DFT results

We ran r2SCAN on Si substituting for P in monazite-type BiPO4 in P21/c (1 in 4) and found that its lattice parameter a is 6.525 Å, its lattice parameter b is 7.006 Å, its c-axis lattice parameter is 8.128 Å, its average distance from the dopant site to its 4 nearest neighbors is 1.634 Å and its change in cell volume per atom is 0.589 %.
We ran PBEsol on Ti$_4$NiCo in P4/mmm and found that its mean atomic volume is 13.9 Å3/atom.
We ran MS-PBEl on a Sc$_3$Ga(311) slab in Pm$\bar{3}$m (7.8 Å film) (remark: doubtful: it includes the strain energy of another functional's geometry) and found that its surface energy per unit area is 1.30 J m-2.
We ran r²SCAN+rVV10 on PtTe$_5$ in P2/m and found that its average DOS within approximately ±0.4 eV of the Fermi level is 0.279 states/eV per atom.
When a Pb-on-In substitution (Pb$_{\mathrm{In}}$) in In$_2$GaAs$_2$Sb in I$\bar{4}$m2 (1 in 10) is calculated with HSE06 (remark: doubtful: it includes the strain energy of another functional's geometry), the substitution energy is 1.43 eV.
We ran r²SCAN+rVV10 on a neutral P monovacancy (V$_{\mathrm{P}}$) (site 4 of 4) in In$_5$Ga$_2$P$_4$As$_3$ in Cm (42-atom cell, from the pure elements) and found that its formation enthalpy is 3.00 eV.
We ran LDA on a PdNiZnIn(110) slab in F$\bar{4}$3m (4.3 Å film) and found that its average DOS within approximately ±0.2 eV of the Fermi level is 0.520 states/eV per atom.
When Ga$_4$Al$_2$P$_3$Sb$_3$ in P3m1 is calculated with HISS, the computed largest energy gap near the Fermi level is 0.470 eV and the computed energy separation between the highest filled and lowest empty states is 0.470 eV.
We ran SevenNet-l3i5 (machine-learned potential) on Na$_7$LiO$_8$ in C2/m and found that its mean atomic volume is 12.3 Å3/atom.
When Ba$_2$Mg$_6$SiGe$_2$ in Amm2 is calculated with LAK, the formation energy per atom is -0.28 eV per atom.
When bismuth selenoiodide in Pnma is calculated with PBEsol, the computed min. direct gap is 1.434 eV. In experiments on BiSeI (Pnma), the smallest direct gap is 1.39 eV (film, room-temperature photoluminescence peak).
We ran HSE06 on a MnHfSb$_2$(10$\bar{1}$0) slab in P$\bar{3}$m1 (13.7 Å film) and found that its net magnetic moment μ is 1.09 μB/atom.
When In$_3$Se$_2$S$_2$ in Imma is calculated with vdW-DF-cx, the average DOS within approximately ±0.4 eV of the Fermi level is 0.310 states/eV per atom.
When orthorhombic zinc tin nitride in Pna2$_1$ is calculated with HSE06, the computed band-gap energy is 1.34 eV.
We ran BEEF-vdW on a (010) film of TiNb3Ga2 (about 13 Å thick (on the ordered crystal's own axes), with Zn for the outermost Ga) and found that its E$_{vac}$ − E$_F$ is 4.03 eV.
We ran r2SCAN on MgCu$_3$O$_4$ in Pm$\bar{3}$m and found that its mean atomic volume is 9.2 Å3/atom.